tetragonal EuSrTi2O6 [I-42m, tetragonal], (001) biaxial strain, ε = +0.75% | DFT (PBEsol) | strain normal to the (001) plane: -0.515 %
cubic CaBi2O4 [Fd-3m, cubic] | DFT (r2SCAN) | Poisson's ratio (Hill average): 0.363 | longitudinal speed of sound in a polycrystal: 4.597 km/s | transverse speed of sound in a polycrystal: 2.134 km/s | elastic Debye temperature: 275.3 K
Sr2PdPtAu2Al4 [Amm2], on the lattice of Ca2PdPtAu2Al4 | DFT (PBEsol) | density of states within about 0.2 eV of the Fermi level: 0.486 states/eV per atom
NbMn2Te6 [C2/m], +1.6% biaxial strain in the (010) plane | r2SCAN+rVV10 | net moment: 0.55 μB/atom
monoclinic CsVSe2 [C2/c, monoclinic], FM spin arrangement | DFT (LDA) (remark: doubtful: it includes the strain energy of another functional's geometry) | energy of formation: -0.97 eV/atom
tetragonal AuAg2S2 [I4/mmm, tetragonal] | r2SCAN+D3(BJ) | lattice constant a: 3.616 Å | lattice constant c: 15.38 Å | density: 7.875 g/cm³ | mean distance to the nearest neighbour: 2.406 Å
rhombohedral Cd6Cu [R-3, rhombohedral] | hybrid DFT (HSE06) | volume: 20.7 Å³/atom
Hf2CrMn [Fm-3m] | DFT (r2SCAN) | density: 11.54 g/cm³ | mean distance to the nearest neighbour: 2.789 Å | lattice constant a: 6.440 Å | mean distance from the Hf site to its 8 nearest neighbours: 2.789 Å
TaWV2Se8 [Imm2], no spin | DFT (r2SCAN) | density of states within about 0.4 eV of the Fermi level: 0.612 states/eV per atom
tetragonal Rb2AgF5 [P4/mmm, tetragonal] | hybrid DFT (HSE06) (remark: doubtful) | calculated smallest direct gap: 0.412 eV
ScInAlN3 [P3m1], -1.2% uniaxial strain along [0001] | DFT (r2SCAN) | hole mass (harmonic mean over directions): 0.572 m_e | energy relative to the unstrained cell: 0.964 meV/atom | uniaxial stress, positive in tension: -1.717 GPa
rhombohedral MnTe [R-3m, rhombohedral] | DFT (PBEsol) | net moment: 0.00 μB/atom
monoclinic BaMg2Si2O7 [C2/c, monoclinic], (001) biaxial strain, ε = +1.5% | DFT (r2SCAN) | lattice constant a: 7.353 Å | lattice constant b: 12.88 Å | lattice constant c: 13.59 Å | density: 3.655 g/cm³ | mean distance to the nearest neighbour: 1.771 Å | shortest distance from Mg to its first shell of neighbours: 1.956 Å; vs measured: BaMg2Si2O7 (C2/c): a = 7.241, b = 12.71, c = 13.75 Å (295 K, powder XRD, on the paper's own axes)
monoclinic Ga2Al8P4Sb5As [C2, monoclinic], (001) biaxial strain, ε = -1% | M06 | calculated smallest direct gap: 1.923 eV
Kr [Fm-3m] | rVV10 | mean electron mass: 0.43 m_e; vs measured: Kr (solid, Fm-3m): electron mass = 0.5 m_e (from Wannier series of methyl iodide impurity, impurity absorption spectra)
monoclinic SiO2 [Cc, monoclinic] | DFT (LDA) | calculated band gap: 6.51 eV; vs measured: SiO2 (phase not stated): band gap = 8.8 eV (approximate value)